{"compound": "NbTa3", "space_group": "P42/mmc", "method": "PET-MAD-S 1.6 (machine-learned potential)", "remark": "without LO-TO splitting", "highest zone-center phonon [cm⁻¹]": 220}
{"compound": "TaNiSi", "space_group": "F-43m", "system": "at 15 GPa", "method": "MACE-MPA-0 (machine-learned potential)", "remark": "without LO-TO splitting", "highest zone-center phonon [cm⁻¹]": 349}
{"compound": "SbGaTe3", "space_group": "P21/m", "method": "rVV10", "remark": "without LO-TO splitting", "highest zone-center phonon [cm⁻¹]": 199}
{"compound": "scheelite-type YVO4", "method": "AM05", "remark": "without LO-TO splitting", "highest zone-center phonon [cm⁻¹]": 831, "observed": "highest zone-centre phonon 829 cm⁻¹ (Raman)"}
{"compound": "Zr4AgCu", "space_group": "P4/mmm", "method": "HSE", "remark": "without LO-TO splitting", "highest zone-center phonon [cm⁻¹]": 211}
{"compound": "ZrPd3Au2", "space_group": "Cmmm", "method": "HSE", "remark": "without LO-TO splitting", "highest zone-center phonon [cm⁻¹]": 194}
{"compound": "ScSbSe", "space_group": "I4/mmm", "method": "HSE", "remark": "without LO-TO splitting", "highest zone-center phonon [cm⁻¹]": 229}
{"compound": "Au2CdSiSeTe3", "space_group": "Cm", "system": "lattice fixed to that of Ag2CdSiSeTe3", "method": "GGA-PBEsol", "remark": "without LO-TO splitting", "highest zone-center phonon [cm⁻¹]": 346}